{"formula": "Nb8Al", "sg": "Fmmm", "xc": "HSE06", "calculated band-gap energy [eV]": 0.00}
{"formula": "CsMg4P3", "sg": "P4/mmm", "case": "on the lattice of CsMg4As3", "xc": "vdW-DF3-opt1", "calculated band-gap energy [eV]": 1.40}
{"formula": "Ga3Al2P2Bi3", "sg": "R3m", "case": "on the lattice of Ga3Al2P2Sb3", "xc": "r2SCAN", "calculated band-gap energy [eV]": 0.00}
{"formula": "BaNiGa", "sg": "P63/mmc", "xc": "N12", "calculated band-gap energy [eV]": 0.00}
{"formula": "CsGaTe2", "sg": "P-1", "xc": "HSE06", "calculated band-gap energy [eV]": 2.22}
{"formula": "In2Ga2Al2SbAs5", "sg": "P1", "xc": "TASK", "calculated band-gap energy [eV]": 1.51}
{"formula": "ordered Ba0.5Ca0.5AgTeF", "sg": "P4mm", "xc": "AM05", "calculated band-gap energy [eV]": 1.26}
{"formula": "ZrMoN", "sg": "P4/nmm", "case": "+1% uniaxial strain along [110]", "xc": "HSE06", "calculated band-gap energy [eV]": 0.00}
{"formula": "Al3As2Sb", "sg": "Pmn21", "xc": "HSE06", "calculated band-gap energy [eV]": 1.27}
{"formula": "MnFe2CuN", "sg": "P4/mmm", "xc": "PBEsol+SOC", "calculated band-gap energy [eV]": 0.00}
{"formula": "CsScGeBr6", "sg": "P312", "case": "at 1 GPa", "xc": "MS2", "calculated band-gap energy [eV]": 3.01}
{"formula": "ordered InP0.25As0.5Sb0.25", "sg": "P-42m", "xc": "HSE06", "calculated band-gap energy [eV]": 0.29}
{"formula": "4H-SnS2", "sg": "P63mc", "case": "+2.25% shear strain between [1-100] and [11-20]", "experimental value": "unstrained SnS2 (4-layer polytype, P63mc): band gap 2.22 eV (optical absorption)", "xc": "optB88-vdW", "calculated band-gap energy [eV]": 0.73}
{"formula": "ordered Ga0.25In0.5Al0.25N", "sg": "Cmmm", "xc": "B1WC", "calculated band-gap energy [eV]": 1.75}
{"formula": "ZrNb2W3", "sg": "P4/mmm", "xc": "HISS", "calculated band-gap energy [eV]": 0.00}
{"formula": "CdGa2SnO6", "sg": "P-3m1", "xc": "HSE06+D3(BJ)", "calculated band-gap energy [eV]": 0.79}
{"formula": "Sr4SbTe2Cl", "sg": "I4/mmm", "case": "+2.4% biaxial strain in the (100) plane", "xc": "TM", "calculated band-gap energy [eV]": 1.17}
{"formula": "V4ZnC2P", "sg": "P-6m2", "xc": "PBEsol+DMFT", "calculated band-gap energy [eV]": 0.00}
{"formula": "tetragonal SrCuO2", "case": "+2.4% uniaxial strain along [110]", "experimental value": "unstrained SrCuO2 (phase not stated): optical gap 1.8 eV (charge-transfer gap)", "xc": "LDA", "calculated band-gap energy [eV]": 0.00}
{"formula": "NbCu2", "sg": "P6/mmm", "case": "at 12 GPa", "xc": "HSE06", "calculated band-gap energy [eV]": 0.00}
{"formula": "TaNbCu3Ru3", "sg": "P4mm", "xc": "HSE06", "calculated band-gap energy [eV]": 0.00}
{"formula": "Mo4MgGeC2", "sg": "P-6m2", "xc": "HSE06", "calculated band-gap energy [eV]": 0.00}
{"formula": "Ca2Zn3", "sg": "P-3m1", "xc": "r2SCAN", "calculated band-gap energy [eV]": 0.00}
{"formula": "tetradymite-type Hf2PTe2", "xc": "HSE06+D3(BJ)", "calculated band-gap energy [eV]": 0.00}
{"formula": "ordered ZnGa0.5Al0.5", "sg": "C2/m", "xc": "HSE06", "calculated band-gap energy [eV]": 0.00}
{"formula": "RbCrS2", "sg": "R3m", "case": "-1% biaxial strain in the (10-10) plane", "xc": "revTPSS", "calculated band-gap energy [eV]": 1.41}
{"formula": "Pt3Sn2S2", "sg": "R-3m", "xc": "r2SCAN", "calculated band-gap energy [eV]": 0.00}
{"formula": "Ca4AuCu", "sg": "I422", "case": "+1% biaxial strain in the (001) plane", "xc": "HSE06", "calculated band-gap energy [eV]": 0.00}
{"formula": "CdSiP2 chalcopyrite", "experimental value": "band gap 2.2 eV", "xc": "RS-DDH", "calculated band-gap energy [eV]": 1.93}
{"formula": "In2Ge2ScGaTe6", "sg": "C2", "xc": "HSE06", "calculated band-gap energy [eV]": 0.00}
{"formula": "InB3SbAs3", "sg": "Pm", "xc": "LDA", "calculated band-gap energy [eV]": 0.00}
{"formula": "LaSbS2F2", "sg": "Pmn21", "case": "+1.5% biaxial strain in the (001) plane", "xc": "DD-r²SCANH", "calculated band-gap energy [eV]": 2.93}